1. CsLuS2 [P63/mmc]: hybrid DFT (HSE06) calculated band gap 3.09 eV
2. NaZrS2 [R-3m]: DFT (r2SCAN) density 3.74 g/cm³, energy above competing phases 9 meV/atom, cohesive energy 4.91 eV/atom, states at Fermi level 0.37 per eV per atom
3. SnMgYb [P6̄2m]: DFT (r2SCAN) volume 25.8 Å³ per atom
4. YCoH3 [Cmcm]: DFT (PBE) volume 9.3 Å³ per atom
5. AgRbO [I4/mmm]: r2SCAN+rVV10 volume 23.7 Å³ per atom [experiment: volume = 23.74 Å³/atom (diffraction)]
6. HfPaTe₄ [P2/m]: r2SCAN+rVV10 calculated band gap 0.00 eV
7. Sc₆Y₂O₃ [I4/mmm]: DFT (r2SCAN) shear modulus 40 GPa, Young's modulus 102 GPa
8. α-caesium lead iodide [Pm3̄m]: HSE06 with spin-orbit coupling calculated band gap 0.40 eV
9. CdPb₂F₆ [P6̄2m]: DFT (r2SCAN) net moment 0.00 μB per atom
10. MgCu₃Na₂O₆ [P1̄]: DFT (r2SCAN) density 4.62 g/cm³, cohesive energy 4.07 eV/atom
11. Y4Pt3Hg [Pm]: DFT (r2SCAN) energy of formation -1.15 eV per atom
12. Sr₂AsI [R3̄m]: DFT (r2SCAN) electronic permittivity by r2SCAN 5.27
13. BiCaF₇ [C2/c]: DFT (r2SCAN) net moment 0.00 μB per atom
14. HfLa₃Sb₂As₃ [P6₃/mcm]: DFT (r2SCAN) energy of formation -1.40 eV per atom
15. Al₂Ga₄LuYb [P4/mmm]: DFT (r2SCAN) bulk modulus 78 GPa
16. Ru₂FeV [Fm3̄m]: DFT (r2SCAN) net moment 1.17 μB per atom